Computed values

compound  space group  system  theory  remark  result  measured
PbSn4S5  I4/mmm  -  PET-MAD-S 1.6 (machine-learned potential)  -  softest optical mode frequency at q = 0 (negative if unstable) -99.76 1/cm  -
Zn4SSeTe2  No. 38  -  PBEsol+U  -  effective mass of electrons 0.13 m_e  -
ordered Hf0.25Ti0.75O2  No. 3  uniaxial [001] strain of -1%  DFT-PBEsol  -  maximum first-shell bond length around oxygen 2.162 Å; ⟨ε⊥⟩ 0.323 %  -
TiCoNiSi6  No. 156  uniaxial [1-100] strain of -2%  DFT-r2SCAN  -  theoretical energy gap 0.0 eV  -
Ti3Ta3Al2C4  No. 164  -  DFT-r2SCAN  -  cell volume per atom 13 Å3/atom  -
ScRh6C2S2  No. 6  -  DFT-PBE  -  cell volume per atom 14 Å3/atom  -
BaTb2Mn2O7  No. 12  -  PBE+U  -  cell volume per atom 13 Å3/atom  volume = 12.66 Å³/atom (diffraction)
pyrochlore Lu2Zr2O7  -  -  DFT-PBEsol  -  calculated density 7.726 g cm⁻³; mean nearest-neighbor separation 2.116 Å; a 10.35 Å; average Lu-site bond length (8 nearest neighbors) 2.392 Å  -
NbWSe2Te2  P3m1  +1.2% uniaxial strain along [1-100]  rev-vdW-DF2  -  a 3.517 Å; unit cell dimension c 13.38 Å; calculated density 8.049 g cm⁻³; mean nearest-neighbor separation 2.644 Å; shortest Te–X distance (X in the first shell) 2.739 Å; maximum first-shell bond length around tellurium 2.804 Å  -
Pd2Pt3  R-3m  -  DFT-PBE  -  E_f 0.0 eV/atom  -
ordered In0.5Al0.5N  No. 160  -  DFT-r2SCAN  -  theoretical energy gap 1.2 eV  In0.5Al0.5N (alloy, wurtzite, P63mc): optical gap = 2.56 eV (film, sputtered on sapphire, degenerate n-type 10^20-10^21 cm-3, Burstein-Moss shifted)
ordered Ge0.5Si2.5N4  No. 6  +1.5% biaxial strain in (001), no Poisson relaxation  DFT-PBE  -  directionally averaged hole effective mass (harmonic mean) 1.097 m_e; average in-plane normal stress (+ tensile, − compressive) 7.561 GPa  -
WMo2Si6  No. 21  -4.5% (001) biaxial strain  DFT-HSE06  -  theoretical lowest direct band-gap energy E_dir 1.052 eV  -
Ga2AlP3  P3m1  -  DFT-PBE  -  calculated density 3.439 g cm⁻³; mean nearest-neighbor separation 2.382 Å; a 3.894 Å; unit cell dimension c 9.534 Å; average P-site bond length (4 nearest neighbors) 2.384 Å  -
BaSr2Nb3O9  No. 123  +0.8% (110) biaxial strain  DFT-PBE  doubtful  average DOS within approximately ±0.4 eV of the Fermi level 0.251 states/eV per atom; strain-induced change in total energy 1.487 meV/atom  -
ordered W0.5Mo0.5S2  -  2D sheet, strained +0.5% along both in-plane axes  PBE0@PBE  -  E_vac − E_CBM 3.6 eV  -